With GGA-PBEsol, we obtain for SnAg6SO8 (space group No. 141) ((110) biaxial strain, ε = +1%) a volume of 14.2 Å3/atom. With PET-MAD-S 1.6 (machine-learned potential), we obtain for AlYC (space group No. 63) (remark: without LO-TO splitting) a maximum zone-center phonon frequency (no LO-TO splitting) of 607 1/cm. Calculations on Pd2Ta3 (space group No. 139) ((100) biaxial strain, ε = +1.5%) with r²SCAN (remark: doubtful) yield an E_strain of 3.020 meV per atom. With r²SCAN, we obtain for In4CuAg3Te8 (space group No. 81) a volume of 33.1 Å3/atom. With PBEsol+SOC, we obtain for Hf5MoRu4 (space group P4/mmm) a density of states within about 0.2 eV of the Fermi energy of 0.472 states/eV per atom. Calculations on SiO2 (space group No. 182) (under uniaxial strain of -2% in the [1-100] direction) with r²SCAN yield a volume of 15.4 Å3/atom. When unstrained SiO2 (P3221) is measured, the volume is 12.56 Å³/atom (diffraction). With PET-OMat-S (machine-learned potential), we obtain for Al5Ru (space group No. 123) a volume of 15.6 Å3/atom. With HSE, we obtain for Y6Mg2N (space group No. 225) a density of states within about 0.2 eV of the Fermi energy of 0.542 states/eV per atom, a shear modulus (VRH average) of 39.62 GPa, a Hill Young's modulus E_H of 95.13 GPa, an elastic tensor component C11 of 89.89 GPa, an elastic tensor component C12 of 34.45 GPa and an elastic tensor component C44 of 50.34 GPa.